Fe₂Ru₉Cu (P4/mmm), biaxially strained by -1.5% in the (001) plane; r2SCAN meta-GGA (remark: doubtful); mean density of states in a window of roughly ±0.4 eV centred on E_F: 0.997 states/eV per atom; near-E_F spin polarization: -4.47 %; highest spin moment of any atom: 2.620 Bohr magnetons; E_strain: 8.013 meV/atom; average in-plane stress (tensile positive): -6.183 GPa
Pb₃Mg₅S₈ (P3m1); DFT (PBEsol); formation energy: -0.98 eV atom⁻¹
4H-SiC (P6₃mc), starting from the P63mc structure; PBEsol+D3(BJ); formation energy: -0.31 eV atom⁻¹ [measured: formation enthalpy = -66.6 kJ/mol (4H)]
C₂As₂F₁₂N₂Te₄ (P2₁/c), at a pressure of 4 GPa; rVV10; volume per atom: 16.0 Å³ per atom
Co₄PtNi (Pmm2); r2SCAN meta-GGA; formation energy: -0.04 eV atom⁻¹
Ga₃Al₂N₄P (Cm); SevenNet-0 (machine-learned potential); formation energy: -0.65 eV atom⁻¹
KBaHgSb (P42/mmc); N12-SX (remark: doubtful: it includes the strain energy of another functional's geometry); total energy with respect to the F4̄3m-ordered phase: 14.32 meV/atom
ZrSn₂SSe₅ (P3m1); r2SCAN+rVV10; harmonic mean of the directional hole effective masses: 0.905 m0
Cu2HgSiS4 (I-42m), at 2 GPa; HSE06 hybrid DFT; volumetric strain: -2.476 %
Mn₂SiSe₄ (I4̄2m); r2SCAN meta-GGA (remark: doubtful: it relaxed to a cell whose proportions differ from the given one's by over 8%; without LO-TO splitting); highest Γ-point phonon frequency: 417 cm⁻¹
Cr₈Ru (I4/mmm); MACE-MPA-0 (machine-learned potential); formation energy: 0.07 eV atom⁻¹
C₁₀H₂I₂O₂S₂ (P2₁/c), at a pressure of 6 GPa; r2SCAN+D3(BJ); volume per atom: 12.8 Å³ per atom [measured: C10H2I2O2S2 (P21/c) at ambient pressure: volume = 16.37 Å³/atom (93 K, diffraction)]
FeNbO3 (R-3c); DFT (PBEsol); formation energy: -1.84 eV atom⁻¹
La₅Pb₄ (C2/m); DFT (PBEsol); volume per atom: 32.8 Å³ per atom
NbPd2 (Immm), +3% uniaxial strain along [100], other dimensions held; CHGNet 0.3.0 (machine-learned potential); E_strain: 9.660 meV/atom; uniaxial stress (tension positive): 5.501 GPa
TiCu4 (I4/m), +3% biaxial strain in the (001) plane; EAM (force field); volume per atom: 13.0 Å³ per atom
HgPb₃Se₂Te₂ (Cmmm), (010) biaxial strain, ε_∥ = +2.4%, ε_⊥ = 0; vdW-DF2 (remark: doubtful); E_strain: 11.03 meV/atom
TaCo₃Al₂ (P4/mmm); MS2 (remark: doubtful: it includes the strain energy of another functional's geometry); formation energy: -0.48 eV atom⁻¹
rokühnite (H₄FeO₂Cl₂), -1.5% axial strain in the [001] direction; DFT (PBEsol) (remark: doubtful); E_strain: 0.401 meV/atom
PbMoSe₃Te (Pm); SOGGA11; calculated E_gap: 0.00 eV
RbLiCrO₄ (P6₃); HSE06 hybrid DFT; elastic stiffness coefficient c33: 63.67 GPa; elastic stiffness coefficient c44: 17.58 GPa; ν (Hill average): 0.270; polycrystalline longitudinal elastic wave velocity v_l: 4.135 km/s; S-wave velocity of the polycrystalline material: 2.320 km/s; elastic-constant Debye temperature T_D: 300.6 K
ordered TaW₀.₈Mo₀.₂ (P4/mmm); r2SCAN+SOC (remark: doubtful: it includes the strain energy of another functional's geometry); formation energy: -0.12 eV atom⁻¹
BaAlGeH (P3m1), +1% uniaxial strain along [0001]; DFT (PBEsol); average transverse strain: -0.159 %
Ti₂W₇ (P3̄m1), +1.2% axial strain in the [11̄00] direction; DFT (PBEsol); mean density of states in a window of roughly ±0.2 eV centred on E_F: 0.714 states/eV per atom; E_strain: 1.482 meV/atom; uniaxial stress (tension positive): 2.580 GPa